Al5C3N (P63/mmc), at 600 K | r2SCAN | κ_ph 8.0 W/(m K) | phonon thermal conductivity of the isotopically pure crystal 8.0 W/(m K) | lattice thermal conductivity κ_L for 100 nm grains 6.7 W/(m K) | thermal diffusivity α (lattice only) 2.4 mm²/s | constant-volume heat capacity 3.30 MJ/(m³ K) | anharmonic phonon line width in % of frequency (heat-capacity-weighted average) 3.9
K2LiMnO4 (C2/m, No. 12) | r2SCAN+U (remark: without LO-TO splitting) | highest phonon wavenumber at q = 0 (without LO–TO splitting) 841 1/cm
BaSbAsO6 (P312), at 300 K | r2SCAN | median mean free path of heat-carrying phonons 29 nm | median group velocity v_g of the heat carriers 2.8 km/s | median τ of heat-carrying phonons 11 ps
Mg3ZnO4 (Cm, No. 8) | r2SCAN | lattice dilation term of the bandgap temperature coefficient at 300 K -0.07 meV/K | lattice expansion contribution to the zero-point renormalization of the band gap -34 meV | thermal expansion contribution to the band gap renormalization at 300 K (including zero-point expansion) -43 meV
K2LiVO4 (C2/m, No. 12) | r2SCAN | percent a-axis strain at 1% volumetric strain 0.54 | percentage b-axis strain at 1% volumetric strain 0.17 | percent change in lattice parameter c per 1% change in volume 0.28
Ca2Ga2Se2S3 (P-3m1, No. 164) | r2SCAN and r2SCAN+rVV10 | ε_s 9.8
SiO2 (C2/m, No. 12) | r2SCAN (remark: has imaginary modes) | max. polar LO freq. 1261 1/cm
CrTi2(PO4)3 (C2/c, No. 15) | r2SCAN+U (remark: has imaginary modes; without LO-TO splitting) | highest phonon wavenumber at q = 0 (without LO–TO splitting) 1074 1/cm
Sr2SeS (R-3m, No. 166), absolute temperature 600 K | r2SCAN+rVV10 | force from third-order IFCs as % of that from second-order IFCs at classical thermal displacements 25 | 100 × τ_4ph⁻¹/τ_total⁻¹ for heat-carrying modes 16 | percentage contribution of tunneling to thermal conductivity 3
Chevrel-phase TmMo6S8 | r2SCAN | atomic volume 18.0 Å³ per atom
BiNbO4 (C2/c, No. 15) | r2SCAN | constant-volume specific heat capacity at 298 K 0.325 J g⁻¹ K⁻¹
InI (Cmcm) | r2SCAN+SOC | a-axis Seebeck coefficient α_a (undoped, T = 600 K) -387 μV/K | a-axis Seebeck coefficient α_a (undoped, T = 900 K) -264 μV/K | thermoelectric power of the undoped crystal parallel to the b axis at 600 K -293 μV/K | thermoelectric power of the undoped crystal parallel to the b axis at 900 K -333 μV/K | thermopower S (undoped, c direction, 600 K) 202 μV/K | thermopower S (undoped, c direction, 900 K) 154 μV/K
GaSbS3 (Pnma, No. 62), positive charge carriers (holes) | HSE06+SOC | thermopower S with 1e+18 carriers/cm³ at 300 K 674 μV/K | thermopower S with 1e+19 carriers/cm³ at 300 K 476 μV/K | thermopower S with 1e+20 carriers/cm³ at 300 K 279 μV/K | thermopower S with 1e+21 carriers/cm³ at 300 K 96 μV/K
Ba3Sr3Sb2N2 (P6_3/mmc, No. 194), electron carriers | HSE06+SOC | maximum S²σ/τ at 300 K for abs(S) ≥ 100 μV/K 5.8 ×10¹⁰ W/(m K² s)
Ge3SeS2 (P2_1/m, No. 11), absolute temperature 300 K | r2SCAN+rVV10 | intragranular κ_lat along the a axis (grain size 100 nm) 0.74 W/(m K) | b-axis κ_ph within one 100 nm crystallite 4.0 W/(m K) | κ_L ∥ c (within one 100 nm grain) 0.58 W/(m K)
KPb2Br5 (I4/mcm) | r2SCAN+rVV10 | one-dimensional rms displacement of K atoms at 298 K 0.187 Å | one-dimensional rms displacement of Pb atoms at 298 K 0.152 Å | one-dimensional rms displacement of Br atoms at 298 K 0.150 Å
KNaSmNbO5 (P4/nmm, No. 129) | r2SCAN | d_NN(Nb–O) 1.84 Å | d_NN(Na–O) 2.27 Å | d_NN(Sm–O) 2.45 Å | d_NN(K–O) 2.86 Å
BaP4Te2 (Pnma, No. 62), electron carriers | HSE06+SOC | thermopower S with 1e+18 carriers/cm³ at 900 K -646 μV/K | thermopower S with 1e+19 carriers/cm³ at 900 K -449 μV/K | thermopower S with 1e+20 carriers/cm³ at 900 K -265 μV/K | thermopower S with 1e+21 carriers/cm³ at 900 K -125 μV/K
C6H8MnO4S2 (P2_12_12, No. 18) | r2SCAN+rVV10 and HSE06 | 11 component of the elastic stiffness tensor in Voigt notation 24.6 GPa | 12 component of the elastic stiffness tensor in Voigt notation 24.4 GPa | 13 component of the elastic stiffness tensor in Voigt notation 12.6 GPa | 22 component of the elastic stiffness tensor in Voigt notation 73.2 GPa | 23 component of the elastic stiffness tensor in Voigt notation 19.4 GPa | 33 component of the elastic stiffness tensor in Voigt notation 41.2 GPa
Sc2Rh4InGa (P4/mmm, No. 123) | r2SCAN | bulk resistivity at room temperature 9.2 μΩ cm
Bi2PdO4 (P4/ncc) | r2SCAN | centroid of the phonon DOS 285 1/cm | Debye temperature from the mean phonon frequency 546 K | largest gap in the phonon spectrum 40 1/cm | vibrational zero-point energy 52.9 meV atom⁻¹ | constant-volume specific heat capacity at 298 K 0.245 J g⁻¹ K⁻¹
Mg3HgO4 (Cmmm, No. 65), absolute temperature 300 K | r2SCAN | κ_L,a 3.0 W/(m K) | κ_L along b 2.8 W/(m K) | lattice thermal conductivity κ_l in the c direction 4.8 W/(m K)
CaLaAlO4 (I4mm), at 300 K | r2SCAN | intragranular κ_lat along the a axis (grain size 100 nm) 5.8 W/(m K) | b-axis κ_ph within one 100 nm crystallite 5.8 W/(m K) | κ_L ∥ c (within one 100 nm grain) 3.0 W/(m K)
CdI2-type HfS2, absolute temperature 600 K | r2SCAN+rVV10 | κ_L,a 8.6 W/(m K) | κ_L along b 8.6 W/(m K) | lattice thermal conductivity κ_l in the c direction 1.4 W/(m K)
clinopyroxene MnGeO3 | r2SCAN+U and HSE06 | ε_∞ 3.54 | vibrational part of the static dielectric constant 6.36 | n 1.88 | birefringence magnitude 0.045 | normal-incidence reflectance below the band gap 0.093 | α_e 6.52 Å³ per formula unit; vs experimental value: MnGeO3 (orthopyroxene (enstatite type), Pbca): refractive index = 1.826 (single crystal, at 589 nm, least principal value)
CsZn4P3 (P4/mmm, No. 123) | r2SCAN | mean on-site interatomic force constant (IFC) for Cs 27 N/m | mean on-site interatomic force constant (IFC) for Zn 77 N/m | mean on-site interatomic force constant (IFC) for P 122 N/m
perovskite KCoF3 | r2SCAN+U (remark: without LO-TO splitting) | highest phonon wavenumber at q = 0 (without LO–TO splitting) 446 1/cm; vs experimental value: highest zone-centre phonon = 423 cm⁻¹ (at room temperature, by infrared reflectivity, on a single crystal)
Ta3B2 (P4/mbm, No. 127) | r2SCAN+SOC (remark: The undoped crystal's own electrons and holes change the coefficient by 10 μV/K or more up to 10²¹ per cm³ at 300 K, up to 10²¹ at 600 K and up to 10²¹ at 900 K, and the second set's often at heavier doping and lower temperature too. Those values hang on the overlap, and on giving electrons and holes the same relaxation time. r2SCAN can close a real gap) | undoped electrical conductivity over relaxation time along the a axis at 300 K 350 ×10¹⁸ per Ω m s | undoped electrical conductivity over relaxation time along the a axis at 600 K 350 ×10¹⁸ per Ω m s | undoped electrical conductivity over relaxation time along the a axis at 900 K 340 ×10¹⁸ per Ω m s | intrinsic σ/τ along c at 300 K 580 ×10¹⁸ per Ω m s | intrinsic σ/τ along c at 600 K 580 ×10¹⁸ per Ω m s | intrinsic σ/τ along c at 900 K 570 ×10¹⁸ per Ω m s
SnOF2 (Pca21) | r2SCAN (remark: signs depend on the cell's orientation) | SHG tensor component d33 3.26 pm/V | SHG tensor component d32 -0.75 pm/V | SHG tensor component d31 0.16 pm/V
Zr2Ni2AlBi (I-42d), at 300 K | r2SCAN | median mean free path of heat-carrying phonons 73 nm | median group velocity v_g of the heat carriers 2.8 km/s | median τ of heat-carrying phonons 24 ps
Sr2MgZrS5 (Cmc2_1, No. 36) | HSE06 | ε_∞ 5.35 | n 2.31 | birefringence magnitude 0.199 | normal-incidence reflectance below the band gap 0.157 | α_e 30.2 Å³ per formula unit
Cu2MgTiSe4 (I-42m, No. 121) | r2SCAN | largest linear electro-optic coefficient 5.57 pm/V | max. electro-optic FOM (n³r) 166 pm/V | largest n³r divided by the dielectric constant along the field 13.5 pm/V